Simulation summary

Crystal; Symmetry; System; observed; Theory; Remark; Result
TaGa2O4; Imma; -; -; r2SCAN meta-GGA; -; "a-axis lattice constant 6.067 Å; b lattice parameter 7.178 Å; lattice parameter c 9.015 Å; mass per unit volume 6.503 g/cm3; mean nearest-neighbour distance 2.063 Å"
Pb5ZnSeTe5; P3m1; -; -; HSE06 hybrid DFT; -; "a-axis lattice constant 4.463 Å; lattice parameter c 22.72 Å; mass per unit volume 7.704 g/cm3; mean nearest-neighbour distance 3.015 Å"
MnPt7; I4/mmm; +1.5% uniaxial strain along [001]; -; DFT (PBEsol); doubtful: the k-mesh, or the interpolation on it, may be too coarse; "a-axis lattice constant 5.502 Å; lattice parameter c 7.860 Å; mean nearest-neighbour distance 2.751 Å; minimum first-shell distance around Mn 2.751 Å; longest Mn–X distance (X = first-shell neighbor) 2.765 Å"
Mn6Te5S; R3; -0.8% uniaxial strain along [11-20]; -; HSE06 hybrid DFT; -; "a-axis lattice constant 7.071 Å; lattice parameter c 19.82 Å; mass per unit volume 5.836 g/cm3; mean nearest-neighbour distance 2.766 Å; minimum first-shell distance around Te 2.829 Å; longest Te–X distance (X = first-shell neighbor) 3.047 Å"
C6H2Br2N2O; P212121; -; a = 4.098, b = 6.553, c = 26.857 Å (200 K, diffraction, on the paper's own axes); HSE06+D3; -; "a-axis lattice constant 4.302 Å; b lattice parameter 6.619 Å; lattice parameter c 26.99 Å; mass per unit volume 2.402 g/cm3; mean nearest-neighbour distance 1.337 Å; minimum first-shell distance around C 1.082 Å"
TaNb3B4; Pm-3m; -; -; r2SCAN meta-GGA; -; "a-axis lattice constant 4.602 Å; mass per unit volume 8.567 g/cm3; mean nearest-neighbour distance 2.301 Å; minimum first-shell distance around B 2.301 Å; longest B–X distance (X = first-shell neighbor) 2.301 Å"
SrCrF4; I4/mcm; ferromagnetic; "SrCrF4 (I-4c2): density 4.07 g/cm³ (X-ray density, X-ray diffraction); SrCrF4 (I4/mcm): a = 5.673, c = 10.92 Å (diffraction)"; r2SCAN meta-GGA; -; "a-axis lattice constant 5.692 Å; lattice parameter c 10.88 Å; mass per unit volume 4.065 g/cm3; mean nearest-neighbour distance 2.057 Å"
C18H14O2Se2; P-1; biaxial ε_∥ = +1.5%, (001) plane; -; HSE06+D3; -; "a-axis lattice constant 4.007 Å; b lattice parameter 10.25 Å; lattice parameter c 10.81 Å; mass per unit volume 1.742 g/cm3; mean nearest-neighbour distance 1.172 Å; minimum first-shell distance around C 1.083 Å"
Hg2InBi5; Cm; -; -; DFT (PBEsol); -; "a-axis lattice constant 9.627 Å; b lattice parameter 8.827 Å; lattice parameter c 6.961 Å; mass per unit volume 11.28 g/cm3; mean nearest-neighbour distance 3.110 Å; conventional unit cell angle β 129.0 °"
Y2Ga2Ge2N; I4/mmm; at 7.5 GPa; -; r2SCAN meta-GGA; -; "a-axis lattice constant 4.156 Å; lattice parameter c 14.14 Å; mass per unit volume 6.482 g/cm3; mean nearest-neighbour distance 2.337 Å; minimum first-shell distance around Y 2.280 Å; longest Y–X distance (X = first-shell neighbor) 2.280 Å"
SnSi4Ge5; Imm2; -; -; r2SCAN meta-GGA; -; "a-axis lattice constant 4.005 Å; b lattice parameter 4.005 Å; lattice parameter c 28.32 Å; mass per unit volume 4.344 g/cm3; mean nearest-neighbour distance 2.431 Å; minimum first-shell distance around Sn 2.551 Å"
Ba2Cr4As4N; Pmmm; no spin; -; r2SCAN meta-GGA; -; "a-axis lattice constant 3.821 Å; b lattice parameter 7.034 Å; lattice parameter c 7.809 Å; mass per unit volume 6.300 g/cm3; mean nearest-neighbour distance 2.385 Å"
ZrO2; P3_121; -; ZrO2 (α, P21/c): density 5.68 g/cm³; r2SCAN meta-GGA; -; "a-axis lattice constant 6.212 Å; lattice parameter c 6.821 Å; mass per unit volume 2.692 g/cm3; mean nearest-neighbour distance 1.961 Å; d_min(Zr–any atom) 1.961 Å"
AuSbS2; Pnma; at 3 GPa; -; HSE06 hybrid DFT; -; "a-axis lattice constant 6.182 Å; b lattice parameter 3.777 Å; lattice parameter c 15.16 Å; mass per unit volume 7.183 g/cm3; mean nearest-neighbour distance 2.426 Å; ⟨d_NN⟩ (Au site, 4-fold coordination) 2.495 Å"
La6In2GaGe; F222; -; -; r2SCAN meta-GGA; -; "a-axis lattice constant 7.343 Å; b lattice parameter 9.709 Å; lattice parameter c 16.94 Å; mass per unit volume 6.630 g/cm3; mean nearest-neighbour distance 3.130 Å"
Ga2Al4P5As; P3m1; -; -; HSE06 hybrid DFT; -; "a-axis lattice constant 3.888 Å; lattice parameter c 19.05 Å; mass per unit volume 3.177 g/cm3; mean nearest-neighbour distance 2.372 Å; minimum first-shell distance around Al 2.365 Å; longest Al–X distance (X = first-shell neighbor) 2.409 Å"
FePt2Zn; P4/mmm; -; -; DFT (PBEsol); -; "a-axis lattice constant 2.769 Å; lattice parameter c 7.156 Å; mass per unit volume 15.48 g/cm3; mean nearest-neighbour distance 2.644 Å"
Fe4Co4PtNi; Amm2; -; -; DFT (PBEsol); -; "a-axis lattice constant 3.513 Å; b lattice parameter 3.580 Å; lattice parameter c 17.87 Å; mass per unit volume 10.54 g/cm3; mean nearest-neighbour distance 2.476 Å; minimum first-shell distance around Fe 2.453 Å"
BaZn2Si2O7; Cmcm; -; -; r2SCAN meta-GGA; -; "a-axis lattice constant 12.97 Å; b lattice parameter 7.848 Å; lattice parameter c 6.630 Å; mass per unit volume 4.294 g/cm3; mean nearest-neighbour distance 1.764 Å; minimum first-shell distance around Zn 1.945 Å"
C10H14O4Pt; P-1; at 2 GPa; C10H14O4Pt (P-1): a = 5.724, b = 7.075, c = 7.942 Å (single crystal, 200 K, single-crystal X-ray diffraction, on the paper's own axes); r2SCAN+D3(BJ); doubtful: two programs disagree under rVV10; "a-axis lattice constant 5.410 Å; b lattice parameter 6.742 Å"
LaAuCuGa2; P4/nmm; biaxial ε_∥ = +0.5%, (001) plane; -; r2SCAN meta-GGA; -; "a-axis lattice constant 4.377 Å; lattice parameter c 10.20 Å; mass per unit volume 9.163 g/cm3; mean nearest-neighbour distance 2.651 Å; minimum first-shell distance around Cu 2.409 Å; longest Cu–X distance (X = first-shell neighbor) 2.501 Å"
LiVPO5; Pnma; -; -; r2SCAN meta-GGA; -; "a-axis lattice constant 7.332 Å; b lattice parameter 6.298 Å; lattice parameter c 7.206 Å; mass per unit volume 3.370 g/cm3; mean nearest-neighbour distance 1.626 Å; d_min(V–any atom) 1.661 Å"
NaLiV2Se3S; C2/m; biaxial ε_∥ = +1.5%, (001) plane; -; HSE06 hybrid DFT; -; "a-axis lattice constant 28.72 Å; b lattice parameter 3.412 Å; lattice parameter c 5.789 Å; mass per unit volume 4.799 g/cm3; mean nearest-neighbour distance 2.513 Å; minimum first-shell distance around V 2.366 Å"
Ag5PS4Cl2; Amm2; -; a = 7.409, b = 11.143, c = 6.258 Å (diffraction, on the paper's own axes); DFT (PBEsol); -; "a-axis lattice constant 7.303 Å; b lattice parameter 11.10 Å; lattice parameter c 6.069 Å; mass per unit volume 5.196 g/cm3; mean nearest-neighbour distance 2.319 Å"
Sn3Si3N8; C2; -; -; HSE06 hybrid DFT; -; "a-axis lattice constant 9.690 Å; b lattice parameter 7.006 Å; lattice parameter c 6.752 Å; mass per unit volume 5.469 g/cm3; mean nearest-neighbour distance 1.794 Å; conventional unit cell angle β 133.0 °"
NaLaRu2O6; P4/mmm; -; -; r2SCAN meta-GGA; -; "a-axis lattice constant 3.914 Å; lattice parameter c 7.860 Å; mass per unit volume 6.346 g/cm3; mean nearest-neighbour distance 2.104 Å"
TaMoN; P4/nmm; uniaxially strained by -1% along [001]; unstrained TaMoN (P4/nmm): a = 3.081, c = 7.8 Å (diffraction); r2SCAN meta-GGA; -; "a-axis lattice constant 3.089 Å; lattice parameter c 7.751 Å; mass per unit volume 13.06 g/cm3; mean nearest-neighbour distance 2.186 Å; minimum first-shell distance around N 2.174 Å; longest N–X distance (X = first-shell neighbor) 2.246 Å"
Pt4Ag3Sn; I4/mmm; -2.4% biaxial strain in the (110) plane; -; r2SCAN meta-GGA; -; "a-axis lattice constant 4.156 Å; lattice parameter c 15.04 Å; mass per unit volume 15.65 g/cm3; mean nearest-neighbour distance 2.788 Å; minimum first-shell distance around Ag 2.778 Å; longest Ag–X distance (X = first-shell neighbor) 3.019 Å"
La2YMn4Sn4; Immm; -; -; DFT (PBEsol); not the ground state; "a-axis lattice constant 4.625 Å; b lattice parameter 7.054 Å; lattice parameter c 14.93 Å; mass per unit volume 7.235 g/cm3; mean nearest-neighbour distance 2.797 Å"
BeHgZn3Te5; Imm2; -; -; DFT (PBEsol); -; "a-axis lattice constant 4.279 Å; b lattice parameter 4.279 Å; lattice parameter c 30.54 Å; mass per unit volume 6.198 g/cm3; mean nearest-neighbour distance 2.599 Å"
Mg2CdSnSe4; Pmm2; -; -; r2SCAN meta-GGA; -; "a-axis lattice constant 3.989 Å; b lattice parameter 5.711 Å; lattice parameter c 8.062 Å; mass per unit volume 5.386 g/cm3; mean nearest-neighbour distance 2.769 Å"
hexagonal diamond Si; P63/mmc; -; "a = 3.8, c = 6.28 Å (δ-Si, α-La type, decompressed from β-Si); Si (diamond, Fd-3m): density 2.329 g/cm³ (300 K)"; HSE06 hybrid DFT; -; "a-axis lattice constant 3.830 Å; lattice parameter c 6.331 Å; mass per unit volume 2.319 g/cm3; mean nearest-neighbour distance 2.351 Å; minimum first-shell distance around Si 2.351 Å; longest Si–X distance (X = first-shell neighbor) 2.369 Å"